GaTe, V_Ga^{×} in a sheet, 36-site supercell / PBE / calculated largest gap near E_F: 0.771 eV / calculated highest occupied to lowest unoccupied eigenvalue gap: 0.000 eV
Sn2S3Se in #8, V_Se^{×} (site 2 of 2), 24-site supercell / rev-vdW-DF2 / calculated largest gap near E_F: 0.525 eV / calculated highest occupied to lowest unoccupied eigenvalue gap: 0.525 eV
CuInGeS4 in #82, Cu_Ge^{×}, 35-site supercell / PBE (remark: doubtful) / calculated largest gap near E_F: 0.986 eV
beta-Si3N4, N_Si^{×}, 28-site supercell / LDA (remark: doubtful) / calculated largest gap near E_F: 0.917 eV [experiment: undoped Si3N4 (amorphous): band gap = 5.0 eV (298 K)]
MgGeO3 in #155, O_i^{×}, 40-site supercell / HSE06@PBE / calculated largest gap near E_F: 4.780 eV / calculated highest occupied to lowest unoccupied eigenvalue gap: 4.780 eV [experiment: undoped MgGeO3 (Pbca): optical gap = 5.68 eV (polycrystal, 295 K, diffuse reflectance)]
AlN, Ge_Al, -0.5% (0001) epitaxial strain, dopant fraction 1/18 / HSE06+D3(BJ) / calculated largest gap near E_F: 4.162 eV / calculated highest occupied to lowest unoccupied eigenvalue gap: 0.274 eV / highest spin moment of any atom: 0.211 μ_B [experiment: undoped AlN (2H, P63mc): band gap = 6.2 eV (300 K)]
Mg2SnGeO6 in #146, Al_Ge, sublattice concentration 1/4 / PBE / calculated largest gap near E_F: 3.012 eV / calculated highest occupied to lowest unoccupied eigenvalue gap: 0.000 eV
scheelite-type BaWO4 in #88, Sr_Ba, sublattice concentration 1/4 / PBE0@PBE / calculated largest gap near E_F: 7.043 eV / calculated highest occupied to lowest unoccupied eigenvalue gap: 7.043 eV
ZrHfS2Se2 in #164 / HSEsol / calculated largest gap near E_F: 0.771 eV / calculated highest occupied to lowest unoccupied eigenvalue gap: 0.771 eV
RuAl2 in #70 / r2SCANh / calculated largest gap near E_F: 0.625 eV / calculated highest occupied to lowest unoccupied eigenvalue gap: 0.625 eV [experiment: band gap = 0.3 eV (polycrystal, 95% dense, Arrhenius fit of resistivity above 500 K)]
B3 MgTe / HSE06+D3(BJ) / calculated largest gap near E_F: 3.092 eV / calculated highest occupied to lowest unoccupied eigenvalue gap: 3.092 eV [experiment: band gap = 3.6 eV]
TiSn3S8 in #166, Te_S (next to 2 Sn and 1 Ti), sublattice concentration 1/16 / HSE06 / calculated largest gap near E_F: 0.805 eV / calculated highest occupied to lowest unoccupied eigenvalue gap: 0.805 eV
Si-XII / HSE06 / calculated largest gap near E_F: 0.244 eV / calculated highest occupied to lowest unoccupied eigenvalue gap: 0.244 eV [experiment: Si (phase not stated): band gap = 1.12 eV (298 K, indirect, bulk)]
Al3P2As in #156 / r2SCAN+D3(BJ)-ATM / calculated largest gap near E_F: 1.718 eV / calculated highest occupied to lowest unoccupied eigenvalue gap: 1.718 eV
Ga6AsN5 in #157, Ge_Ga (site 2 of 3), sublattice concentration 1/18 / PBEsol / calculated largest gap near E_F: 0.614 eV / calculated highest occupied to lowest unoccupied eigenvalue gap: 0.000 eV
W2S2SeTe in #156 / rev-vdW-DF2 / calculated largest gap near E_F: 0.554 eV / calculated highest occupied to lowest unoccupied eigenvalue gap: 0.554 eV
MgZnO2 in #166 / PBE+D3 / calculated largest gap near E_F: 2.096 eV / calculated highest occupied to lowest unoccupied eigenvalue gap: 2.096 eV [experiment: MgZnO2 (alloy, P63mc): band gap = 4.5 eV (film)]
SnS2, 2D sheet / PBE / calculated largest gap near E_F: 1.587 eV / calculated highest occupied to lowest unoccupied eigenvalue gap: 1.587 eV
WMoS2Se2 in #6, N_S (site 2 of 4), sublattice concentration 1/8 / GFN1-xTB (tight binding) (remark: doubtful: it relaxed to a cell whose proportions differ from the given one's by over 8%) / calculated largest gap near E_F: 0.230 eV / calculated highest occupied to lowest unoccupied eigenvalue gap: 0.000 eV [experiment: WMoS2Se2 (alloy, P63/mmc): optical gap = 1.74 eV (nanostructure, UV-Vis absorbance)]
SiO2 in #1 / rVV10 / calculated largest gap near E_F: 5.344 eV / calculated highest occupied to lowest unoccupied eigenvalue gap: 5.344 eV [experiment: SiO2 (phase not stated): band gap = 8.8 eV]
ScIn2AlO6 in R3 / LAK / calculated largest gap near E_F: 3.803 eV / calculated highest occupied to lowest unoccupied eigenvalue gap: 3.803 eV
WMoSe4 in #187 / PBE0 / calculated largest gap near E_F: 1.938 eV / calculated highest occupied to lowest unoccupied eigenvalue gap: 1.938 eV [experiment: Mo0.5W0.5Se2 (monolayer, P63/mmc): optical gap = 1.63 eV (monolayer, 12 K, photoluminescence)]
Mo4S2SeTe5 in #6 / HSE03 / calculated largest gap near E_F: 0.849 eV / calculated highest occupied to lowest unoccupied eigenvalue gap: 0.849 eV
TaNbO5 in #10, N_O (site 2 of 6), sublattice concentration 1/20 / PBEsol / calculated largest gap near E_F: 1.306 eV / calculated highest occupied to lowest unoccupied eigenvalue gap: 0.940 eV
hexagonal ZnTe in #186, In_Zn, sublattice concentration 1/18 / PBEsol / calculated largest gap near E_F: 0.960 eV / calculated highest occupied to lowest unoccupied eigenvalue gap: 0.000 eV [experiment: ZnTe (P63mc): band gap = 2.3 eV (nanostructure, micro-photoluminescence of single nanowires at room temperature)]
Sn3SiO8 in #148, H_i^{×}, 24-site supercell / PBE / calculated largest gap near E_F: 1.242 eV / calculated highest occupied to lowest unoccupied eigenvalue gap: 0.000 eV
antifluorite Li2S in #225, Zn_Li, sublattice concentration 1/32 / r2SCANh / calculated largest gap near E_F: 3.339 eV / calculated highest occupied to lowest unoccupied eigenvalue gap: 0.916 eV / total spin moment m_s of the cell: 1 μ_B / highest spin moment of any atom: 0.281 μ_B
Cs2YAgF6 in #225 / r2SCAN+rVV10 / calculated largest gap near E_F: 3.801 eV / calculated highest occupied to lowest unoccupied eigenvalue gap: 3.801 eV
Sc3Ga2N5 in #12 / PBE / calculated largest gap near E_F: 0.842 eV / calculated highest occupied to lowest unoccupied eigenvalue gap: 0.842 eV
GeSi2N4 in #6, C_N (site 5 of 8), sublattice concentration 1/16 / HSE06@PBE / calculated largest gap near E_F: 2.634 eV / calculated highest occupied to lowest unoccupied eigenvalue gap: 1.913 eV / total spin moment m_s of the cell: 1 μ_B / highest spin moment of any atom: 0.224 μ_B
CaF2 in Fm-3m, Se substituting for F, 1 in 16 / PBE / calculated largest gap near E_F: 4.833 eV / calculated highest occupied to lowest unoccupied eigenvalue gap: 0.000 eV [experiment: undoped CaF2 (Fm-3m): band gap = 12.0 eV (298 K)]
MgSiO3 ilmenite, H_i^{×}, 40-site supercell / PBEsol+D3(BJ) / calculated largest gap near E_F: 5.612 eV / calculated highest occupied to lowest unoccupied eigenvalue gap: 0.000 eV [experiment: undoped MgSiO3 (enstatite, Pbca): band gap = 8.8 eV (300 K, normal-incidence specular reflectance)]